DFT results

r2SCAN run on Ba2AgCu (R3m), -2% biaxial strain in the (11-20) plane finished: V/N = 38 Å³/atom
LDA run on orthorhombic AgAl5 (Pmmm) finished: V/N = 16 Å³/atom
optB86b-vdW run on Ba4H4At3I (I4mm) finished: V/N = 29 Å³/atom
LDA run on tetragonal Sr3STe2 (I4/mmm) finished: V/N = 32 Å³/atom
r2SCAN run on cubic MgYIr4 (F-43m) finished: V/N = 17 Å³/atom
vdW-DF3-opt1 run on tetragonal LiNiP (P4/nmm) finished: V/N = 13 Å³/atom
HSE12 run on hexagonal SrPtZn (P6_3/mmc) finished: V/N = 24 Å³/atom
r2SCAN run on α-MoB2 finished: V/N = 9 Å³/atom [experiment: volume 8.36 Å³/atom (diffraction)]
optB88-vdW run on monoclinic ordered Hf0.5ZrTi0.5N (Pm) finished: V/N = 15 Å³/atom
SevenNet-l3i5 (machine-learned potential) run on rhombohedral NaAgF6 (R-3) finished: V/N = 15 Å³/atom
PBEsol run on BaYPd2Al4 (Amm2) finished: V/N = 21 Å³/atom
r2SCAN run on monoclinic ordered In0.25Ga0.75P (Pm), at 3 GPa finished: V/N = 21 Å³/atom
rSCAN run on hexagonal NbPdGe (P6_3/mmc) finished: V/N = 16 Å³/atom
BEEF-vdW run on monoclinic CdAu2F8 (C2/m) finished: V/N = 17 Å³/atom [experiment: CdAu2F8 (P4/mcc): volume 15.55 Å³/atom (diffraction)]
r2SCAN run on orthorhombic CaPd2AsP3 (Imm2), +2.4% biaxial strain in the (001) plane finished: V/N = 20 Å³/atom
PBEsol run on cubic TaNbMoAu (F-43m) finished: V/N = 17 Å³/atom
MACE-MPA-0 (machine-learned potential) run on tetragonal Ta2W (I4/mmm) finished: V/N = 17 Å³/atom
r2SCAN run on rhombohedral CaCdBr2 (R-3m) (remark: doubtful: two programs disagree under PBEsol) finished: V/N = 38 Å³/atom
HSE12s run on tetragonal AuBiF4 (I4_1/amd) finished: V/N = 16 Å³/atom
LDA run on L12 Fe3Ga (Pm-3m) finished: V/N = 11 Å³/atom [experiment: volume 12.45 Å³/atom (diffraction)]
HSE06 run on rhombohedral Lu2In2S (R-3m) finished: V/N = 25 Å³/atom
PET-OMat-S (machine-learned potential) run on rhombohedral ordered LiMg0.5Zn0.5N (R3m) finished: V/N = 10 Å³/atom
HSE06 run on orthorhombic LaNi4Si (Cmmm) finished: V/N = 14 Å³/atom
PBEsol run on triclinic Ra3Sr3S2O4 (P-1) finished: V/N = 24 Å³/atom